First-principles data

Task: estimate the the RPA on the bulk modulus (on r2SCAN's orbitals) result for BaBe(PO4)F (space group Cc).
Answer: RPA bulk modulus 84 GPa

Q: What does the RPA on the bulk modulus (on r2SCAN's orbitals) give for L12 GeNi₃?
A: The RPA bulk modulus is 197 GPa.

Q: What does the RPA on the bulk modulus (on r2SCAN's orbitals) give for B20 cobalt monosilicide (space group P2₁3, no. 198)?
A: The RPA bulk modulus is 231 GPa.
When CoSi (P213) is measured, the bulk modulus is 207 GPa.